DFT results

We ran SevenNet-l3i5+D3(BJ) (machine-learned potential) on NaLuRuH6 (F-43m) and found that its mean atomic volume is 8.9 A^3/atom.
When RbCuO (I4/mmm) is calculated with r2SCAN, the mean atomic volume is 21.8 A^3/atom. As measured, it has a volume of 22.04 Å³/atom (diffraction).